{"compound": "trigonal Cd3ZnHg2SSe5", "space_group": "P3m1", "method": "DFT (PBE)", "cell volume per atom [Å^3/atom]": 28.4}
{"compound": "Ag3BO3", "space_group": "R32", "system": "+2.4% uniaxial strain along [0001], other dimensions held", "method": "DFT-LDA", "remark": "doubtful: the average over energy may be far from the value at the Fermi level itself, and can even change the other way", "mean density of states in a window of roughly ±0.2 eV centred on E_F [states/eV per atom]": 0.238}
{"compound": "rhombohedral CaB2PtO6", "space_group": "R-3", "system": "+1% biaxial strain in the (10-10) plane", "method": "SCAN", "remark": "doubtful", "electron band mass [m₀]": 2.36}
{"compound": "EuRe4B4", "space_group": "P42/n", "method": "PBE+U", "maximum spin magnetic moment on a single atom [μB]": 6.650}
{"compound": "rhombohedral AlZnScO4", "space_group": "R3m", "method": "DFT-LDA", "unit-cell edge length a [Å]": 3.189, "lattice constant c [Å]": 25.04, "density ρ [g cm⁻³]": 4.549, "average nearest-neighbour interatomic distance [Å]": 1.908}
{"compound": "Al2PAs", "space_group": "P3m1", "system": "-1% biaxial strain in the (0001) plane", "method": "DFT-LDA", "lowest zone-centre optic mode frequency (negative when imaginary) [cm^-1]": 48.46, "average ε_∞": 8.827, "static refractive index n(0) averaged over directions": 2.971, "double refraction (n_e − n_o)": 0.018}
{"compound": "ReSSe", "space_group": "R3m", "method": "RPBE", "mean density of states in a window of roughly ±0.2 eV centred on E_F [states/eV per atom]": 0.926, "mean carrier speed at the Fermi energy [10⁵ m/s]": 2.553}
{"compound": "orthorhombic B5N2P3", "space_group": "Imm2", "method": "HSE06@PBE", "calculated E_gap [eV]": 1.41}
{"compound": "NaCl-type TbAs", "system": "-2.25% biaxial strain in the (001) plane", "method": "DFT (PBEsol)", "cell volume per atom [Å^3/atom]": 22.9, "experiment": "unstrained TbAs (Fm-3m): volume = 24.69 Å³/atom (diffraction)"}
{"compound": "tetragonal AgH2N", "space_group": "I-4", "method": "DFT (PBEsol)", "remark": "without LO-TO splitting", "highest optical phonon frequency at Γ [cm^-1]": 3433}
{"compound": "tetragonal NbGaO4", "space_group": "P-4m2", "method": "MACE-MPA-0+D3(BJ) (machine-learned potential)", "elastic tensor component C11 [GPa]": 341.8, "elastic tensor component C12 [GPa]": 248.5, "elastic tensor component C13 [GPa]": 83.21, "elastic tensor component C33 [GPa]": 245.1, "elastic tensor component C44 [GPa]": -67.17}
{"compound": "orthorhombic Ga6Co6Tb", "space_group": "Immm", "method": "DFT (PBE)", "unit-cell edge length a [Å]": 5.052, "length of lattice vector b [Å]": 8.192, "lattice constant c [Å]": 8.629}
{"compound": "orthorhombic Pt2GeSi", "space_group": "Pmc21", "method": "PET-MAD-S 1.6 (machine-learned potential)", "ΔE_f [eV per atom]": -0.56}
{"compound": "AlGaHfMoO8", "space_group": "Cm", "system": "-1.2% biaxial strain in the (010) plane", "method": "vdW-DF-C09", "cell volume per atom [Å^3/atom]": 12.2}
{"compound": "trigonal Ag6TeSe5", "space_group": "P3m1", "system": "-1.5% biaxial strain in the (0001) plane", "method": "DFT (PBE)", "cell volume per atom [Å^3/atom]": 26.4}
{"compound": "orthorhombic RuHfSi4", "space_group": "Amm2", "system": "at 4 GPa", "method": "DFT (PBE)", "unit-cell edge length a [Å]": 3.627, "length of lattice vector b [Å]": 3.631, "lattice constant c [Å]": 13.17, "density ρ [g cm⁻³]": 7.502, "average nearest-neighbour interatomic distance [Å]": 2.505, "average Ru-site bond length (10 nearest neighbors) [Å]": 2.591}
{"compound": "hexagonal Ni2MnCrAs2", "space_group": "P-62m", "system": "+1% biaxial strain in the (0001) plane", "method": "PET-OMat-S (machine-learned potential)", "energy relative to the unstrained structure [meV atom⁻¹]": 1.080, "average in-plane stress (tensile positive) [GPa]": 1.115}
{"compound": "orthorhombic ZrPbO3", "space_group": "Amm2", "method": "revPBE", "remark": "doubtful: it includes the strain energy of another functional's geometry", "ΔE_f [eV per atom]": -2.31}
{"compound": "FeCoC2O6", "space_group": "R-3", "method": "DFT-LDA", "unit-cell edge length a [Å]": 4.599, "lattice constant c [Å]": 14.35, "density ρ [g cm⁻³]": 4.451, "average nearest-neighbour interatomic distance [Å]": 1.442}
{"compound": "ScAlBi2", "space_group": "R-3m", "method": "DFT (PBE)", "density ρ [g cm⁻³]": 7.506, "average nearest-neighbour interatomic distance [Å]": 2.984, "unit-cell edge length a [Å]": 4.135, "lattice constant c [Å]": 21.95, "average Bi-site bond length (6 nearest neighbors) [Å]": 3.009}
{"compound": "NbInS4", "system": "isolated sheet", "method": "DFT-LDA", "ionization energy [eV]": 6.31}
{"compound": "Zr3Si3N8", "space_group": "C2", "system": "at 4 GPa", "method": "WC", "calculated minimum direct energy gap [eV]": 1.520}
{"compound": "monoclinic MoRb2O4", "method": "DFT (PBEsol)", "remark": "doubtful", "electron band mass [m₀]": 1.90}
{"compound": "cubic NiO", "method": "DFT (PBE)", "cell volume per atom [Å^3/atom]": 9.3, "experiment": "volume = 9.12 Å³/atom (diffraction)"}
{"compound": "HfZrSe4", "space_group": "P-3m1", "system": "+0.75% biaxial strain in the (0001) plane", "method": "PBE+D3(BJ)", "unit-cell edge length a [Å]": 3.756, "lattice constant c [Å]": 12.08, "density ρ [g cm⁻³]": 6.590, "average nearest-neighbour interatomic distance [Å]": 2.682, "minimum first-shell coordination distance d_min of Zr [Å]": 2.689, "longest center-to-vertex distance in the Zr coordination polyhedron [Å]": 2.689}
{"compound": "InSe", "system": "sheet", "method": "r²SCAN+D4+SOC", "lowest zone-centre optic mode frequency (negative when imaginary) [cm^-1]": 38.25}
{"compound": "rhombohedral HfLi8O6", "space_group": "R-3", "system": "+2% biaxial strain in the (0001) plane", "method": "GLLB-SC", "electron band mass [m₀]": 0.67}
{"compound": "cubic perovskite BaRuO3", "space_group": "Pm-3m", "method": "DFT (PBEsol)", "remark": "doubtful", "maximum spin magnetic moment on a single atom [μB]": 1.119}
{"compound": "rhombohedral Sn3Pb4S5Se2", "space_group": "R3m", "method": "DFT (PBE)", "unit-cell edge length a [Å]": 4.242, "lattice constant c [Å]": 72.75, "density ρ [g cm⁻³]": 6.604, "average nearest-neighbour interatomic distance [Å]": 2.979, "minimum first-shell coordination distance d_min of S [Å]": 2.942, "longest center-to-vertex distance in the S coordination polyhedron [Å]": 3.007}
{"compound": "Cd6S4SeTe", "space_group": "P3m1", "method": "Stillinger-Weber (force field)", "polycrystalline shear modulus in the Voigt-Reuss-Hill approximation [GPa]": 33.97, "modulus of elasticity (Hill average) [GPa]": 84.96, "elastic tensor component C11 [GPa]": 103.5, "elastic tensor component C12 [GPa]": 35.17, "elastic tensor component C13 [GPa]": 31.21, "elastic tensor component C33 [GPa]": 108.8}
{"compound": "orthorhombic NbW2TiO8", "space_group": "Pmmm", "system": "+1% uniaxial strain along [010]", "method": "DFT (r2SCAN)", "unit-cell edge length a [Å]": 2.813, "length of lattice vector b [Å]": 6.925, "lattice constant c [Å]": 6.925, "density ρ [g cm⁻³]": 7.834, "average nearest-neighbour interatomic distance [Å]": 1.989, "minimum first-shell coordination distance d_min of W [Å]": 1.967}
{"compound": "trigonal Ga2AlAs3", "space_group": "P3m1", "method": "PET-OMAD-S (machine-learned potential)", "ΔE_f [eV per atom]": -0.35}